Q: What does HSEsol give for Ga2As2H2ICl in P3m1?
A: The V/N is 22.7 Å^3/atom.

Q: What does r2SCAN meta-GGA give for monoclinic HgAu2SnS4 in C2/m?
A: The V/N is 24.3 Å^3/atom.

Q: What does r2SCAN meta-GGA give for orthorhombic V4NiB4 in Immm?
A: The V/N is 9.2 Å^3/atom.

Q: What does r2SCAN meta-GGA give for OsTc3N2 in P-6m2?
A: The V/N is 11.2 Å^3/atom.

Q: What does HSE06 hybrid DFT give for La3YO6 in R-3?
A: The V/N is 17.4 Å^3/atom.

Q: What does r²SCAN+rVV10 give for monoclinic Mg4InGa3Sb4Se4 in Pm?
A: The V/N is 28.1 Å^3/atom.

Q: What does r2SCAN meta-GGA give for triclinic CsSbO(OH)4 in P-1?
A: The V/N is 12.5 Å^3/atom.

Task: estimate the HSE06 hybrid DFT result for cubic Mg3N2 in Ia-3.
Answer: V/N 12.2 Å^3/atom

Q: What does r²SCAN+rVV10 give for orthorhombic V2WO8 in Pmmn?
A: The V/N is 12.8 Å^3/atom.

Q: What does r2SCAN meta-GGA give for orthorhombic CaIrSi in Pnma?
A: The V/N is 17.8 Å^3/atom.

Q: What does r2SCAN meta-GGA give for tetragonal RuGaAl in I4mm?
A: The V/N is 13.8 Å^3/atom.

Task: estimate the r2SCAN meta-GGA result for tetragonal Ag2MgSnTe4 in I-42m.
Answer: V/N 33.7 Å^3/atom

Task: estimate the HSEsol result for tetragonal RbTlHg2Cl6 in P4/mmm.
Answer: V/N 27.0 Å^3/atom

Task: estimate the r2SCAN meta-GGA result for LiV3B8 in P6/mmm.
Answer: V/N 8.1 Å^3/atom

Q: What does r2SCAN meta-GGA give for orthorhombic Zn2Pt2HfO8 in Pnnm?
A: The V/N is 11.4 Å^3/atom.

Task: estimate the HSE06+D3 result for berndtite (SnS2) in P-3m1.
Answer: V/N 21.8 Å^3/atom

Q: What does r²SCAN+rVV10 give for Zr5O2S8 in C2/m?
A: The V/N is 20.9 Å^3/atom.

Task: estimate the r2SCAN meta-GGA result for rhombohedral Cu3SeS2 in R-3m.
Answer: V/N 17.9 Å^3/atom

Q: What does r²SCAN+rVV10 give for triclinic Re4AsS8Br2 in P-1?
A: The V/N is 22.1 Å^3/atom.

Q: What does r2SCAN meta-GGA give for CoRh3O6 in R3?
A: The V/N is 10.0 Å^3/atom.

Task: estimate the GGA-PBEsol result for orthorhombic VWFeCoSi2 in Pmc21.
Answer: V/N 12.0 Å^3/atom

Q: What does r²SCAN0 give for rhombohedral LaAlF6 in R-3m?
A: The V/N is 11.3 Å^3/atom.

Task: estimate the r2SCAN meta-GGA result for VBO4 in P-43n.
Answer: V/N 17.6 Å^3/atom

Q: What does rev-vdW-DF2 give for PtC2O2Cl2 in Pma2?
A: The V/N is 23.5 Å^3/atom.

Task: estimate the r²SCAN+rVV10 result for monoclinic Hg3TeI4 in Cc.
Answer: V/N 38.0 Å^3/atom

Q: What does r2SCAN meta-GGA give for orthorhombic Be2AsN3 in Imm2?
A: The V/N is 8.6 Å^3/atom.

Task: estimate the r2SCAN meta-GGA result for cubic MnPtGa in F-43m.
Answer: V/N 17.7 Å^3/atom
When MnPtGa (P63/mmc) is measured, the volume is 15.08 Å³/atom (diffraction).

Task: estimate the r²SCAN0 result for monoclinic Na2Hf3O6(O2) in P21/m.
Answer: V/N 15.8 Å^3/atom

Task: estimate the r²SCAN+U result for Nb2V4O9 in P3c1.
Answer: V/N 11.0 Å^3/atom

Task: estimate the r2SCAN meta-GGA result for tetragonal LiMg2GaTe4 in I-42m.
Answer: V/N 32.1 Å^3/atom

Task: estimate the r²SCAN+rVV10 result for HgGa2GeAs4 in I-42m.
Answer: V/N 23.7 Å^3/atom

Task: estimate the r2SCAN meta-GGA result for antifluorite Be2B in Fm-3m.
Answer: V/N 8.0 Å^3/atom
In the lab, Be2B (Fm-3m) shows a volume of 8.49 Å³/atom (diffraction).